DFT results

crystal; symmetry; case; method; remark; highest-frequency Γ mode without LO–TO splitting [cm-1]; experimental value
strontium orthostannate; Cmce, orthorhombic; biaxially strained by -1% in the (100) plane; MACE-MPA-0+D3(BJ) (machine-learned potential); without LO-TO splitting; 747; -
PbSi3Ge4; R3m; -2.25% biaxial strain in the (0001) plane; r2SCAN; without LO-TO splitting; 401; -
Co1 Pd1 Ru1 W1; Pmmm, orthorhombic; -; PBEsol; without LO-TO splitting; 246; -
Rh3Cu; P4/mmm; -; PBEsol; without LO-TO splitting; 261; -
NiAs-type IrSb; -; -; r2SCAN; without LO-TO splitting; 180; -
Cr1 Mo3 Ta1 Zr1; R3m, rhombohedral; -; PBEsol; without LO-TO splitting; 365; -
Ba2Cd2In; Immm; -; PBEsol; without LO-TO splitting; 128; -
SrHfV2O8; C2/m; +0.75% uniaxial strain along [001]; r2SCAN; without LO-TO splitting; 972; -
As2 H2 K3 Rb1 Zn2; Pm, monoclinic; [001] axis strained by -3.6%, remaining dimensions unchanged; PBEsol; without LO-TO splitting; 1315; -
Cl1 Mg1 O6 Tl1; P312, trigonal; -; MACE-MPA-0 (machine-learned potential); without LO-TO splitting; 580; -
Mg1 O6 Sr5; C2/m, monoclinic; -; MACE-MPA-0 (machine-learned potential); without LO-TO splitting; 432; -
In2Ga4PAs5; Pmm2; -3.6% uniaxial strain along [001]; SevenNet-l3i5+D3(BJ) (machine-learned potential); without LO-TO splitting; 351; -
Au2 Cu1 Sn1; P4/mmm, tetragonal; -; PET-OMat-S (machine-learned potential); without LO-TO splitting; 134; -
Ag2 F6 Ga1 In1; C2/m, monoclinic; -; r2SCAN; without LO-TO splitting; 534; -
MnFeGa2; Fm-3m; -; HSE06; without LO-TO splitting; 205; -
Mg1 S4 Zn3; P3m1, trigonal; with the lattice vectors of MgCd3S4; HSE06; without LO-TO splitting; 314; -
B1 silver chloride; -; -; PBEsol; without LO-TO splitting; 117; highest zone-centre phonon 105 cm⁻¹ (290 K, far-infrared reflection)
AgZn2BO4; I-42m; -; WC; without LO-TO splitting; 887; -
Cs1 Li2 Na1 Se2; P4mm, tetragonal; -; PET-MAD-S 1.6 (machine-learned potential); without LO-TO splitting; 385; -
Ag2 Ca1 Ge2; I4/mmm, tetragonal; [110] axis strained uniaxially by +1%; HSE06; without LO-TO splitting; 263; -
Ti6PdPt; Pm-3; +0.75% biaxial strain in the (110) plane; r2SCAN; without LO-TO splitting; 297; -
rubidium tellurite; P321, trigonal; biaxially strained by +0.75% in the (0001) plane; PET-OMAD-S (machine-learned potential); without LO-TO splitting; 731; -
Ga3AlAs2Sb2; R3m; +2% uniaxial strain along [1-100]; PBEsol; without LO-TO splitting; 353; -
Zn2PN3; Cmc21; +2% biaxial strain in the (010) plane, other dimensions held; PBEsol; without LO-TO splitting; 933; -